{"compound": "A-type La₂O₃", "method": "SevenNet-l3i5+D3(BJ) (machine-learned potential)", "volume per atom [A^3/atom]": 16, "experiment": "La2O3 (Ia-3): volume = 18.62 Å³/atom (diffraction)"}
{"compound": "Gd4CuSn8", "space_group": "Pmm2", "method": "PBE+U", "cell parameter a [Å]": 4.395, "unit-cell edge length b [Å]": 4.444, "lattice constant c [Å]": 17.37}
{"compound": "RuCo₃Si₄", "space_group": "R3", "system": "+1.5% biaxial strain in the (0001) plane", "method": "r2SCAN meta-GGA", "net magnetization [μ_B/atom]": 0.3}
{"compound": "NbWMoC₃", "space_group": "P-6m2", "system": "P-6m2 order with 14% unlike pairs", "method": "DFT-LDA", "density of states within about 0.4 eV of the Fermi energy [states/eV per atom]": 0.398}
{"compound": "SnO₂", "space_group": "P4₂/nmc", "method": "DFT (PBE)", "effective mass of electrons [m0]": 0.15, "experiment": "SnO2 (P42/mnm): electron mass = 0.3 m_e (density-of-states)"}
{"compound": "ordered Sc₀.₆In₀.₄N", "space_group": "I4/mmm", "system": "+1.5% biaxial strain in the (001) plane, other dimensions held", "method": "DFT (PBE)", "remark": "without LO-TO splitting", "top zone-centre optical mode [1/cm]": 601}
{"compound": "Mg5ZnSe6", "space_group": "C2/m", "method": "MACE-MPA-0 (machine-learned potential)", "lowest zone-center optical phonon frequency (negative if imaginary) [1/cm]": 54.69}
{"compound": "NbReS4", "system": "sheet", "method": "DFT-LDA", "EA [eV]": 4.8}
{"compound": "δ-AuSn", "method": "WC", "density of states within about 0.2 eV of the Fermi energy [states/eV per atom]": 0.327, "⟨vF⟩ [10⁵ m/s]": 11.44}
{"compound": "beta-Si₃N₄", "system": "+0.75% uniaxial strain along [0001]", "method": "DFT (PBE)", "average strain perpendicular to the loading direction [%]": -0.134}
{"compound": "Bi₂RuAlO₆", "space_group": "P4/mmm", "method": "SevenNet-l3i5 (machine-learned potential)", "lowest zone-center optical phonon frequency (negative if imaginary) [1/cm]": -164.3}
{"compound": "CsCuI₃", "space_group": "C222₁", "method": "MACE-MPA-0 (machine-learned potential)", "volume per atom [A^3/atom]": 42}